Calculated properties

- Cu2O (Pn-3m), (111) surface plane, 12.2 Å thick film: PBEsol+U conduction band minimum below the vacuum level 4.4 eV; vs experiment: Cu2O (Pn-3m): electron affinity 3.1 eV (approximate value)
- AsIn, neutral In-on-As antisite (In_{As}), 32-atom host supercell, As-rich regime: PET-OMat-S (machine-learned potential) E_f 2.4 eV
- ordered MgI1.25Br0.75 (Cm), 2D sheet, layer count 1: PBE+D3(BJ) ionisation energy 6.4 eV
- ordered ZrGe0.5Si0.5O4 (I-4), neutral Ge-on-Zr antisite (Ge_{Zr}) (site 2 of 2), 24-atom supercell: SCAN (remark: doubtful) theoretical widest gap in the density of states around E_F 1.912 eV
- C2NbSi (P6_3mc), neutral C-on-Si antisite (C_{Si}), pure-element reservoirs, 32-atom supercell: PBEsol (remark: doubtful: it includes the strain energy of another functional's geometry) E_f 4.2 eV
- ordered Zr0.5Ti0.5O2 (Pmn2_1): PBEsol heat of formation -3.2 eV/atom; vs experiment: ZrTiO4 (Pbcn): formation enthalpy -2024.1 kJ/mol (298 K)
- Ge2NiPt (Pmc2_1), (010) surface plane, 18.2 Å thick film: PBE work function φ 4.7 eV
- Sb2SeTe2 (R-3m), 2D sheet, layer count 1: PBE+D3(BJ) (remark: doubtful) conduction band minimum below the vacuum level 4.0 eV
- As2Zr (Pnma), (001) surface plane, 4.5 Å thick film: PET-OMat-S (machine-learned potential) surface energy per unit area 0.9 J m-2
- ordered Sn0.5Ge0.5S2, Al substituting for Ge (Al_{Ge}) in a sheet, with 25% aluminum: SCAN (remark: doubtful) net spin magnetic moment per cell 0.302 Bohr magnetons, maximum spin magnetic moment on a single atom 0.015 Bohr magnetons
- Al3AsSb2 (Imm2), (010) surface plane, 6.4 Å thick film: rSCAN theoretical E_g (direct) 0.510 eV
- ordered W0.5Mo0.5Si2 (Cmmm), (010) surface plane, 7.9 Å thick film: AM05 work function φ 4.3 eV
- ordered W0.5Mo0.5 (Cmmm), (010) surface plane, 13.5 Å thick film: PBE average distance from each atom to its closest neighbor 2.695 Å, distance between the top and bottom atomic planes of the slab 11.06 Å, closest atom–atom distance 2.665 Å
- HfNiO3 (R-3): CHGNet 0.3.0 (machine-learned potential) mean atomic volume 12 Å³/atom
- CHfN2Zr2 (Imm2): PET-OMAD-S (machine-learned potential) mean atomic volume 12 Å³/atom
- WMo3S8 (Pmm2), Cr substituting for Mo (site 3 of 3), 8.33% Cr: PBE+D3(BJ) (remark: doubtful) length of lattice vector a 3.144 Å, lattice parameter b 12.09 Å, unit-cell edge length c 5.445 Å, average bond length at the dopant site (6 nearest neighbors) 2.313 Å, relative change in mean atomic volume -0.562 %
- CoRu (P2/m), (001) surface plane, 12.7 Å thick film: PW91 magnetization M 0.7 μB/atom
- HfPtS2Te2 (Pm): PBE+D3(BJ) mean atomic volume 23 Å³/atom
- AlO3Sc (R3c), (11-20) surface plane, 5.1 Å thick film: r²SCAN surface energy per unit area 1.6 J m-2
- ThCu2 (P6/mmm), Co substituting for Cu, 8.33% Co: PBEsol DOS near E_F (about ±0.4 eV) 0.746 states/eV per atom
- Ge2Si (Pmn2_1), neutral Si-on-Ge antisite (Si_{Ge}) (next to 4 Ge), 24-atom host supercell, Ge-rich regime: PET-OMat-S (machine-learned potential) E_f 0.0 eV
- AlCuNi (P3m1), (11-20) surface plane, 5.3 Å thick film: PBEsol surface energy per unit area 1.7 J m-2
- CoSiV (F-43m): r²SCAN electron effective mass m* 0.39 mₑ
- Cu2InGaO4 (P-3m1), Pb substituting for Ga, 1 in 4: PBE+U+D3(BJ) (remark: doubtful) net spin magnetic moment per cell 0.124 Bohr magnetons, maximum spin magnetic moment on a single atom 0.023 Bohr magnetons
- Al4N3P (P3m1), (11-20) surface plane, 6.5 Å thick film: PBEsol average distance from each atom to its closest neighbor 1.888 Å, distance between the top and bottom atomic planes of the slab 6.421 Å, closest atom–atom distance 1.777 Å
- PY (Fm-3m), (001) surface plane, 14.0 Å thick film: PBEsol work function φ 4.1 eV
- orthorhombic Br3CsPb (Pnma), (010) surface plane, 4.5 Å thick film: PBEsol ionisation energy 6.4 eV; vs experiment: Br3CsPb (orthorhombic perovskite, Pnma): ionisation energy 5.61 eV (film, UPS)
- AlCaCuSb2 (P3m1), (11-20) surface plane, 6.6 Å thick film: PBEsol average distance from each atom to its closest neighbor 2.687 Å, distance between the top and bottom atomic planes of the slab 4.856 Å, closest atom–atom distance 2.529 Å
- Lu2Zn17 (R-3m), Cd substituting for Zn (10-fold site), 1 in 34: PET-OMAD-S (machine-learned potential) substitutional energy 0.7 eV
- As2Se3 (C2/m): PBE+D3(BJ) theoretical bandgap 0.5 eV; vs experiment: As2Se3 (amorphous): optical gap 1.8 eV (300 K, optical absorption)
- AsP (C2), sheet, 2 layers: PBE+D3 ionisation energy 4.3 eV
- Ag2HgSiTe4 (I-42m), (100) surface plane, 12.4 Å thick film: LDA conduction band minimum below the vacuum level 4.7 eV